Computed values

[MS2] WAsBr in P-3m1: electronic DOS in a window of about ±0.4 eV centered on the Fermi energy = 0.204 states/eV per atom
[rSCAN] IrMoO4 in Cmmm (remark: not the ground state): net magnetic moment μ = 0.18 μ_B/atom
[GGA-PBEsol] MoCrO6 in Amm2: mean atomic volume = 13.8 Å3/atom
[optB88-vdW] CdZnNb2S7 in C2, -0.75% biaxial strain in the (001) plane: mh* (harmonic average over directions) = 0.504 m0
[PET-MAD-S 1.6+D3(BJ) (machine-learned potential)] InGaSe2 in R3m: compression modulus = 31 GPa
[DFT-LDA] Ta2O5 in Cmmm, +2% uniaxial strain along [010], other dimensions held: calculated lowest direct band-gap energy E_dir = 2.724 eV [observed: unstrained Ta2O5 (Amm2): band gap = 4.0 eV (powder, diffuse reflectance)]
[GGA-PBEsol] HfSnSi2O8 in I-4: mean atomic volume = 9.7 Å3/atom
[PW91] TaTiS2Se2, freestanding sheet: electronic DOS in a window of about ±0.2 eV centered on the Fermi energy = 0.790 states/eV per atom
[SevenNet-0 (machine-learned potential)] MgSn3 in Cmmm: mean atomic volume = 26.2 Å3/atom
[GGA-PBE] Sr2HfRuO6 in I4/m, +2.4% uniaxial strain along [110]: net magnetic moment μ = 0.20 μ_B/atom
[GGA-PBEsol] Fe2CoCu in Cmcm: net magnetic moment μ = 1.66 μ_B/atom
[EAM (force field)] Fe2PtNi in Cmmm: mean atomic volume = 11.8 Å3/atom